Benchmark for V2O5 (C2/m)

Volume. Experiment gives 12.42 Å³/atom (diffraction). Calculations give 12.48 Å³/atom with r²SCAN+D4, 12.34 Å³/atom with r²SCAN+rVV10, 11.14 Å³/atom with PET-OMAD-S+D3(BJ) (machine-learned potential), 11.8 Å³/atom with r²SCAN+D3(BJ)-ATM, 12.53 Å³/atom with PET-MAD-S 1.6+D3(BJ) (machine-learned potential), 12.75 Å³/atom with r²SCAN, 13.81 Å³/atom with HSE06, 12.45 Å³/atom with r²SCAN+D3(BJ), 11.07 Å³/atom with LDA, 12.52 Å³/atom with PBEsol, 11.02 Å³/atom with r²SCAN+U+rVV10, 13.06 Å³/atom with HSE06+D3, 12.78 Å³/atom with r²SCAN+U and 11.85 Å³/atom with PBE+D3(BJ).